First-principles data

| Formula | Space group | System | Method | Remark | Result | experimental value |
|---|---|---|---|---|---|---|
| Ti3RuPd4 | P4/mmm | - | r2SCAN meta-GGA | - | V/N 15.0 Å³ per atom | - |
| MgZn4Se3Te2 | R3m | -1% biaxial strain in the (0001) plane | DFT (PBEsol) | - | strain energy 1.666 meV per atom; mean in-plane stress (negative in compression) -1.066 GPa | - |
| ordered MoSSe0.5Te0.5 | Cm, monoclinic | - | rVV10 | doubtful | electron band mass 0.68 m0 | - |
| AuHgBa2As2 | P-6m2, hexagonal | - | HSE06 hybrid DFT | - | computed E_gap 0.00 eV | - |
| BaCaPbBi | Pmmm | - | DFT (PBEsol) | without LO-TO splitting | highest Γ-point phonon frequency 138 cm⁻¹ | - |
| ordered Cs0.5Rb0.5Te | Pmc21, orthorhombic | - | HSE06 hybrid DFT | - | d_max from Rb to its first coordination shell 4.324 Å | - |
| Ti2Co2Cu | Immm | on the lattice of Ti2Co2Al | HSE06 hybrid DFT | - | computed E_gap 0.00 eV | - |
| GaAl2B2N5 | Imm2 | at 2 GPa | r2SCAN meta-GGA | - | V/N 8.6 Å³ per atom | - |
| RbI2 | I4/mmm, tetragonal | - | evGW0@PBEsol | - | computed E_g (direct) 4.001 eV | - |
| Sn2NbTiAs2 | P4mm, tetragonal | - | DFT (PBEsol) | - | K_0 115 GPa | - |
| Cu2BaAs2 | P4/nmm, tetragonal | sheared by +3.6% between the [001] and [100] axes | r2SCAN+SOC | - | density of electronic states g(E) within roughly 0.2 eV on either side of the Fermi level 0.389 states/eV per atom; strain energy 4.873 meV per atom; shear stress 2.152 GPa | - |
| GaVO4 (gallium orthovanadate) | Fd-3m, cubic | - | r2SCAN+D3(BJ)-ATM | - | lowest zone-centre optic mode frequency (negative when imaginary) 118.0 cm⁻¹; average high-frequency dielectric constant 4.393; long-wavelength index of refraction (isotropic average) 2.096; optical anisotropy Δn (n_e − n_o) 0.000 | - |
| GaBiTeO6 | P312, trigonal | - | r2SCAN+D3(BJ) | - | E_form -1.53 eV per atom | - |
| ScZn2LiSe4 | I-42m, tetragonal | - | r2SCAN meta-GGA | without LO-TO splitting | highest Γ-point phonon frequency 349 cm⁻¹ | - |
| Ge6SSeTe4 | P3m1, trigonal | - | HLE17 | - | computed E_g (direct) 1.202 eV | - |
| ZnAs (zinc monoarsenide) | Pbca, orthorhombic | pressurized to 12 GPa | r2SCAN meta-GGA | - | a 5.431 Å; b-axis lattice constant 6.990 Å; cell parameter along the c axis 7.230 Å; D_calc 6.791 g/cm3; mean nearest-neighbor separation 2.370 Å; smallest first-neighbour distance of arsenic 2.370 Å | ZnAs (Pbca): a = 5.673, b = 7.275, c = 7.557 Å (300 K, diffraction, on the paper's own axes) |